Calculated properties

With hybrid DFT (HSE06), we obtain for Ba<sub>3</sub>SSe<sub>2</sub> (space group P-3m1) a cell length a of 4.633 Å, a c of 11.36 Å, a density ρ of 4.735 g/cm³, a ⟨d<sub>NN</sub>⟩ of 3.265 Å, a shortest center-to-vertex distance in the Se coordination polyhedron of 3.300 Å and a longest center-to-vertex distance in the Se coordination polyhedron of 3.301 Å.
With DFT (r2SCAN), we obtain for Ga<sub>4</sub>Al<sub>2</sub>PSb<sub>5</sub> (space group P3m1) a cell length a of 4.252 Å, a c of 21.07 Å, a density ρ of 4.897 g/cm³ and a ⟨d<sub>NN</sub>⟩ of 2.581 Å.
Calculations on Au7AgCuSn3 (space group Imm2) with DFT (r2SCAN) yield a cell length a of 4.203 Å, a cell length b of 4.236 Å, a c of 24.90 Å, a density ρ of 14.28 g/cm³ and a ⟨d<sub>NN</sub>⟩ of 2.918 Å.
Calculations on BaMgS<sub>2</sub> (space group Pmmn) with DFT (r2SCAN) yield a cell length a of 4.246 Å, a cell length b of 5.048 Å, a c of 9.493 Å, a density ρ of 3.685 g/cm³ and a ⟨d<sub>NN</sub>⟩ of 2.645 Å.
Calculations on CdMn<sub>3</sub>Se<sub>2</sub>Te<sub>2</sub> (space group R3m) with DFT-PBEsol (remark: not the ground state) yield a cell length a of 4.304 Å, a c of 42.22 Å, a density ρ of 5.078 g/cm³, a ⟨d<sub>NN</sub>⟩ of 2.586 Å, a shortest center-to-vertex distance in the Se coordination polyhedron of 2.501 Å and a longest center-to-vertex distance in the Se coordination polyhedron of 2.642 Å.
With DFT (r2SCAN), we obtain for AuCu3-type YSn3 (space group Pm-3m) a cell length a of 4.697 Å, a density ρ of 7.131 g/cm³ and a ⟨d<sub>NN</sub>⟩ of 3.321 Å. Experiment gives YSn3 (Pm-3m) a = 4.667 Å (experimental value quoted from Kawashima et al.).
Calculations on Ga<sub>3</sub>AlN<sub>4</sub> (space group P3m1) (-0.8% uniaxial strain along [0001]) with DFT (r2SCAN) yield a cell length a of 3.172 Å, a c of 20.42 Å, a density ρ of 5.454 g/cm³, a ⟨d<sub>NN</sub>⟩ of 1.922 Å, a shortest center-to-vertex distance in the Al coordination polyhedron of 1.883 Å and a longest center-to-vertex distance in the Al coordination polyhedron of 1.914 Å.
Calculations on BaSrNH (space group Cm) (+2% biaxial strain in the (010) plane) with DFT (r2SCAN) yield a cell length a of 6.779 Å, a cell length b of 11.32 Å, a c of 6.856 Å, a density ρ of 4.546 g/cm³, a ⟨d<sub>NN</sub>⟩ of 2.662 Å and a shortest center-to-vertex distance in the N coordination polyhedron of 2.575 Å.